First-principles data

Formula, Symmetry, System, Functional, "Theoretical direct gap E_g,dir [eV]", experimental value
Pb2CdS2Se, P-3m1, at 2 GPa, HSE12s, 1.214, -
Sr2PbO4, P21/m, -, MS-B86bl, 1.876, "Sr2PbO4 (Pbam): optical gap = 1.75 eV (roughly, at room temperature, by diffuse reflectance, on a powder)"
AlN, -, +1.5% shear strain between [0001] and [1-100], DFT-r2SCAN, 4.924, "unstrained AlN (adamantine, P63mc): band gap = 6.2 eV (300 K)"
rock salt GaN, -, -3% biaxial strain in the (111) plane, DSH, 4.857, "unstrained GaN (P63mc): band gap = 3.45 eV (298 K, direct)"
Ge₅SiN₈, F4̄3m, -, HSE12s, 3.442, -
Zn₃Cd₃Se₂Te₄, Cm, on the lattice of Cd3Zn3S2Te4, DFT-HSE06, 1.293, -
Cd3Se2Te, C2, on the lattice of Hg3Se2Te, PBE0-1/3+SOC, 1.685, -
Ag₂O₃, Fdd2, -3% biaxial strain in the (100) plane, DFT-PBEsol, 0.718, -
ZrSe₂Br₂, C2/m, "-3.6% biaxial strain in the (001) plane, other dimensions held", rVV10, 0.943, -
Be2Zn3S2Se3, R3m, -, DFT-PBEsol, 2.006, -
WScN₃, P2₁/m, -, DFT-HSE06, 2.069, -
Ga₃In₄N₇, R3m, -, GW (G0W0 from r2SCAN), 0.704, -
Ti₂N₂O, I4/mmm, on the lattice of Zr2N2O, DFT-HSE06, 2.151, -
In₄BP₅, I4̄m2, -, DFT-HSE06, 0.943, -
NaScSSe, R3m, -, DD-r2SCANH, 3.660, -
AlAgSe₂, P3m1, -, PBEsol+D3(BJ), 1.105, "AlAgSe2 (chalcopyrite, I-42d): band gap = 2.55 eV"
Cd₃STe₂, P6₃mc, -, DFT-HSE06, 1.015, -
RbO₄Cl, I4̄2m, on the lattice of KO4Cl, DFT-HSE06, 8.105, -
Ti₂SiGeO₈, I4̄m2, on the lattice of Sn2SiGeO8, DFT-r2SCAN, 2.655, -
ScInSb2S6, R3m, -, GW (G0W0 from PBEsol), 1.172, -
Al₂GaInN₄, I4̄2m, +1.2% biaxial strain in the (001) plane, DFT-PBEsol, 1.849, -
Ca₃BaS₄, Cmmm, +4.5% shear strain between [001] and [100], r2SCAN+rVV10, 2.523, -
InCsI₂, R3̄m, -, M06-SX, 3.499, -
Al₂InScN₄, C2/m, -1% biaxial strain in the (001) plane, DFT-HSE06, 3.343, -
InSbGeTe₄, R3m, +1% biaxial strain in the (0001) plane, HSEsol+SOC, 0.511, -
wolframite-type MoMgO₄, -, at 2 GPa, DD-RSH-CAM, 5.125, "MoMgO4 (C2/m) at ambient pressure: band gap = 4.97 eV (single crystal, optical absorption edge)"
In3AlPAs3, Pmm2, at 2 GPa, CAM-B3LYP, 3.474, -
TiS₂, P6₃mc, +2.4% biaxial strain in the (0001) plane, rVV10, 0.358, -
CaMgBa₂Se₄, P2/m, -, mTASK, 3.669, -
Mg₂Be₂SeTe₃, P4̄m2, -, mBJ, 2.801, -
CdCu₂GeSe₃Te, Cm, +1% uniaxial strain along [010], GW (G0W0 from r2SCAN), 0.281, -
ZnNa₂Cl₄, Cmmm, -, DD-RSH-CAM, 8.110, -